GaAl2PAs2 (P3m1); DFT-PBEsol; calculated largest gap near EF: 1.162 eV; calculated energy gap between occupied and unoccupied states: 1.162 eV
Pb4SnS5 (Immm); DFT-r2SCAN; calculated largest gap near EF: 0.356 eV; calculated energy gap between occupied and unoccupied states: 0.356 eV; vs experiment: Pb0.8Sn0.2S (alloy, Pnma): band gap = 1.22 eV (295 K, diffuse reflectance)
ordered W₀.₂₅Mo₀.₇₅Se₂ (Pmm2); DFT-PBEsol; calculated largest gap near EF: 0.883 eV; calculated energy gap between occupied and unoccupied states: 0.883 eV
ordered Hf₀.₂₅Zr₀.₇₅S₀.₂₅Se₁.₇₅ (P3m1), neutral Se self-interstitial, supercell of 36 atoms; r²SCAN+rVV10; calculated largest gap near EF: 0.404 eV; calculated energy gap between occupied and unoccupied states: 0.404 eV
ordered Hf₀.₂₅Zr₀.₅Ti₀.₂₅O₂ (Cmmm); DFT-PBEsol; calculated largest gap near EF: 2.613 eV; calculated energy gap between occupied and unoccupied states: 2.613 eV
24R-SiC, N atom occupying a C lattice site (site 5 of 8), with 12.5% nitrogen; LAK (remark: doubtful); calculated largest gap near EF: 1.680 eV; vs experiment: undoped SiC (24-layer polytype, R3m): band gap = 2.73 eV (the lowest indirect exciton gap, at an unstated temperature)
ordered GaAl₀.₅In₀.₅O₃ (R3); PBE+D3; calculated largest gap near EF: 2.665 eV; calculated energy gap between occupied and unoccupied states: 2.665 eV
Sb2SeTe2, N substituting for Se (6-fold site) in a sheet, 1 in 4; DFT (LDA); calculated largest gap near EF: 0.397 eV; calculated energy gap between occupied and unoccupied states: 0.000 eV